cubic CsO₄Cl, +1.2% (111) biaxial strain
functional: PBE
lattice constant a: 8.116 Å
density: 2.888 g/cm³
mean distance to the nearest neighbour: 1.790 Å
shortest distance from Cs to its first shell of neighbours: 3.408 Å
longest distance from Cs to its first shell of neighbours: 3.443 Å
strain normal to the (111) plane: -1.245 %
experimental value: unstrained CsO4Cl (Pnma): density 3.33 g/cm³ (277 K); unstrained CsO4Cl (cubic KClO4 type, F-43m): a = 7.97 Å (form stable above about 220 C)

Pd₅In₃ (space group Pbam, #55), -1% (010) biaxial strain
functional: PBE
lattice constant a: 5.692 Å
lattice constant b: 11.44 Å
lattice constant c: 4.202 Å
density: 10.64 g/cm³
mean distance to the nearest neighbour: 2.766 Å
shortest distance from Pd to its first shell of neighbours: 2.718 Å
experimental value: Pd5In3 (Pbam): a = 5.6, b = 11.02, c = 4.239 Å (diffraction, on the paper's own axes)

RbCu₂FeF₆ (space group Fm3̄m, #225)
functional: PBE+U
lattice constant a: 8.981 Å

Pd₂Na (space group P6₃/mmc, #194)
functional: PBE
lattice constant a: 5.375 Å
lattice constant c: 17.57 Å
density: 7.127 g/cm³
mean distance to the nearest neighbour: 2.827 Å
shortest distance from Pd to its first shell of neighbours: 2.661 Å
longest distance from Pd to its first shell of neighbours: 2.714 Å